DFT-PBEsol run on strontium titanium trioxide (P63/mmc), +2.4% isotropic strain within the (0001) plane finished: lattice parameter a = 5.683 Å, c-axis lattice parameter = 13.50 Å, ρ_calc = 4.841 g/cc, mean nearest-neighbour distance = 2.088 Å, shortest Ti–neighbor distance in the first coordination shell = 1.911 Å, distance from titanium to the furthest atom in its first coordination sphere = 2.015 Å [experiment: unstrained SrTiO3 (Pm-3m): density 5.123 g/cm³ (298 K)]
PBE+U run on Cd2MnOF4 (Cmcm) finished: net magnetization = 0.6 μB/atom
DFT-PBEsol run on NiFe (P-6m2), -2.4% uniaxial strain parallel to [1-100] finished: average lateral strain = 0.807 %
r2SCANh run on Ru2GaP (P21), -1% uniaxial strain parallel to [001] (remark: doubtful: the step to a band edge, which was taken from another method's bands, may not hold here) finished: calculated bandgap = 0.5 eV
DFT-PBEsol run on CdZnNb2O7 (C2) finished: ρ_calc = 5.016 g/cc, mean nearest-neighbour distance = 1.901 Å, lattice parameter a = 6.587 Å, cell parameter along the b axis = 9.054 Å, c-axis lattice parameter = 5.358 Å, conventional unit-cell parameter β = 99.81 deg
HSE06+D3(BJ) run on La2TaSbO8 (Cm), -1% isotropic strain within the (010) plane finished: calculated bandgap = 4.9 eV
DFT-PBEsol run on Mg2La (P63/mmc) finished: formation energy from the elements = 0.0 eV atom⁻¹
DFT-PBE run on La2PdNiAl6 (P4mm) finished: volume per atom = 20 Å^3/atom
DFT-PBE run on Cu2InAlO4 (P-3m1), +1.2% uniaxial strain along [1-100] (remark: without LO-TO splitting) finished: maximum zone-center phonon frequency (no LO-TO splitting) = 717 cm⁻¹
GFN1-xTB (tight binding) run on ordered Zr0.25Ti1.75N (Amm2), -3% uniaxial strain parallel to [001] finished: volume per atom = 12 Å^3/atom
PET-MAD-S 1.6 (machine-learned potential) run on LuIn2Ga (P4/mmm) finished: formation energy from the elements = -0.4 eV atom⁻¹
DFT-PBEsol run on calcium hydride chloride (P63/mmc) finished: calculated lowest direct band-gap energy E_dir = 3.383 eV
optB88-vdW run on B4N3P (Cm), +1.5% biaxial (001) strain at constant perpendicular cell length finished: hole conductivity effective mass (directional harmonic mean) = 0.383 mₑ
MACE-MPA-0 (machine-learned potential) run on In4PAsSb2 (Cm) finished: bulk modulus K = 46 GPa
AM05 run on Li2CuNbO4 (P-6m2) finished: D(E) averaged from about 0.2 eV below to about 0.2 eV above EF = 0.279 states/eV per atom
PET-OMat-S+D3(BJ) (machine-learned potential) run on InGa2As3 (P63mc) finished: volume per atom = 25 Å^3/atom
CHGNet 0.3.0 (machine-learned potential) run on hexagonal close-packed elemental ruthenium, +2% isotropic strain within the (0001) plane finished: elastic strain energy = 11.88 meV atom⁻¹, direction-averaged in-plane stress σip (positive for tension) = 7.140 GPa
RPBE run on Zr2VRu3Si3 (Amm2), +1.8% shear strain between [100] and [010] finished: D(E) averaged from about 0.2 eV below to about 0.2 eV above EF = 0.616 states/eV per atom, spin polarization near EF = 24.51 %, largest atomic spin magnetic moment = 1.091 μB
rev-vdW-DF2 run on FeNiCl4 (C2/m), -0.8% uniaxial strain parallel to [010] finished: largest atomic spin magnetic moment = 3.540 μB, elastic strain energy = 0.388 meV atom⁻¹, tension-positive uniaxial stress = -0.576 GPa
DFT (r2SCAN) run on CdSiO3 (Imm2), on the lattice of ZnSiO3 finished: hole conductivity effective mass (directional harmonic mean) = 0.946 mₑ
DFT (r2SCAN) run on Mo2CuAl (P4/mmm) finished: D(E) averaged from about 0.2 eV below to about 0.2 eV above EF = 0.447 states/eV per atom, average vF = 6.124 10⁵ m/s
WC run on L12 PdCu3 (Pm-3m), +2% isotropic strain within the (111) plane finished: volume per atom = 13 Å^3/atom [experiment: unstrained PdCu3 (Pm-3m): volume 12.56 Å³/atom (diffraction)]
DFT-PBEsol run on AuInSe2 (P3m1) finished: volume per atom = 28 Å^3/atom
DFT-PBEsol run on PtNiGe2 (Pmc21), +2% uniaxial strain along [001], other dimensions held finished: D(E) averaged from about 0.2 eV below to about 0.2 eV above EF = 0.314 states/eV per atom